DFT results

r2SCAN gives LaPt2B2C (lanthanum platinum borocarbide) (I4/mmm) an average volume per atom of 13.5 Å³ per atom. PET-OMAD-S (machine-learned potential) gives CsLaS2 (R-3m) an average volume per atom of 31.4 Å³ per atom. As measured, TiH2 (Fm-3m) has a volume of 7.25 Å³/atom (diffraction). rev-vdW-DF2 predicts that delta-TiH2 (Fm-3m) has an average volume per atom of 7.1 Å³ per atom. PET-MAD-S 1.6 (machine-learned potential) gives NaInO2 (sodium indate) (P6_3/mmc) an average volume per atom of 15.1 Å³ per atom. LDA predicts that zinc-blende Si0.5Ge0.5 (F-43m) has an average volume per atom of 21.1 Å³ per atom. When SrS (Fm-3m) at ambient pressure is measured, the volume is 27.26 Å³/atom (diffraction). PBE predicts that rock-salt strontium sulphide (pressure: 2 GPa) has an average volume per atom of 27.2 Å³ per atom. r²SCAN+D3(BJ) predicts that Sn2CuIn (P-6m2) has an average volume per atom of 22.9 Å³ per atom. In the lab, PdTe (P63/mmc) shows a volume of 21.17 Å³/atom (diffraction). SevenNet-0 (machine-learned potential) gives kotulskite (PdTe) (P63/mmc) an average volume per atom of 22.2 Å³ per atom.